- FeCoGa [P-3m1, #164]: r2SCAN volume 12.0 Å^3/atom
- AuInI4 [C2/c, #15]: r2SCAN+rVV10 magnetization M 0.00 μ_B/atom
- Cr5N6 [P6_3/mcm, #193], interstitial Mg atom: r2SCAN+U binding energy of an extra magnesium atom to the host lattice 2.68 eV, single-Mg insertion potential 1.34 V, lattice volume expansion due to a single magnesium interstitial 10.9 Å³, total magnetic moment of the cell with one extra Mg atom relative to the pristine cell 1.09 μB
- U(C2O4)2·2H2O [C2/c, #15]: r2SCAN+rVV10 energy of exfoliation 28.18 meV/Å^2
- NH4SnI3 [Pnma, #62]: r2SCAN+rVV10 volume 22.7 Å^3/atom
- LiInTeS [I2_12_12_1, #24]: r2SCAN+rVV10 ΔHf -0.91 eV atom⁻¹
- LiCu23Ta8Se32 [P-42m, #111]: r2SCANh magnetization M 0.00 μ_B/atom
- Ti12Ga8SiN3 [R32, #155], spin-restricted: r2SCAN theoretical bandgap 0.00 eV
- LaCuCdAs2 [P3m1, #156]: r2SCAN volume 23.3 Å^3/atom
- PbGeS2 [Pmc2_1, #26]: optB86b-vdW magnetization M 0.00 μ_B/atom
- Sc8C2N3 [C2/m, #12], neutral N vacancy: r2SCAN ΔM_tot per vacancy 0.00 μB
- AgBSe2 [I-42d], Cr on B's site: the study of a defect (r2SCAN, against HSE06's band edges) defect formation energy E_f (EF at midgap, most favorable chemical potentials) 0.90 eV
- (NH4)2C4O6N8·2H2O [P-1, #2]: GW (G0W0 from r2SCAN) theoretical bandgap 4.58 eV
- Hf4ZnN2 [R-3m, #166]: r2SCAN+rVV10 Wulff-averaged surface energy 2.15 J/m², flatness of the Wulff construction 1.009, particle elongation (Gibbs–Wulff construction) 1, equilibrium morphology sphericity 0.91, energy of formation of a 5 nm nanocrystal -0.966 eV atom⁻¹
- YAuPb [F-43m, #216]: r2SCAN volume 26.2 Å^3/atom [measured: volume 25.39 Å³/atom (diffraction)]
- ZnMnIn4S8 [Cm, #8]: r2SCAN+rVV10 density ρ 4.33 g cm⁻³, E_compound − E_competing phases 89 meV/atom, cohesion energy 3.66 eV atom⁻¹
- MgZn3Te4 [I-42m, #121]: G0W0 from r2SCAN (with r2SCAN's spin-orbit coupling added) theoretical spin-orbit-corrected G0W0 minimum direct gap 2.57 eV, theoretical minimum direct gap minus fundamental gap from G0W0 with spin-orbit coupling 0.00 eV
- Hf2TiN [Immm], (001) surface: r2SCAN+rVV10 surface energy 2.53 J/m²
- LuPt2Si [Pnma, #62]: r2SCAN bulk elastic modulus 170 GPa
- PdRh2Se4 [Fd-3m]: r2SCAN ΔE for the lowest-energy site swap of two unlike atoms 0.57 eV
- Ca2BeN2 [P21/c]: r2SCAN modulus of elasticity in shear 38 GPa, Young modulus 95 GPa
- Mg2HgSe3 [Cc, #9]: r2SCAN+rVV10 volume 26.9 Å^3/atom
- Zr3Nb6C8 [P-31m, #162]: r2SCAN ΔHf -0.83 eV atom⁻¹
- Fe3Al2Si3 [P-1, #2], interstitial O atom: the study of a defect (r2SCAN, against HSE06's band edges) defect formation energy E_f (EF at midgap, most favorable chemical potentials) 3.63 eV, interstitial E_f at EF = Eg/2 (elemental chemical potential) -1.71 eV
- CsCl-type HoCd: r2SCAN ΔHf -0.39 eV atom⁻¹
- Ca2PtTiO6 [P2_1/c, #14]: r2SCAN volume 11.3 Å^3/atom
- CeNiPb [F-43m], (111) surface, no spin: r2SCAN (remark: may be polar) surface energy 1.37 J/m²
- MnO2 [Fd-3m, #227]: r2SCAN+U (on a learned potential's structures, which DFT didn't relax again where its forces were small, with any size correction from that potential's own relaxations) migration energy Em for 3D diffusion of H_i 1.69 eV
- Co5Au3 [Cmmm, #65]: r2SCAN ΔHf 0.18 eV atom⁻¹
- SrAlSiH [P3m1, #156]: r2SCAN modulus of elasticity in shear 44 GPa, Young modulus 105 GPa
- ZrNi4Pd [F-43m], (111) surface: r2SCAN H2O adsorption energy ΔE_ads in the molecular state from r2SCAN -0.71 eV
- Ca2VN3 [C2/c, #15]: r2SCAN volume 14.0 Å^3/atom [measured: volume 14.09 Å³/atom (293 K, diffraction)]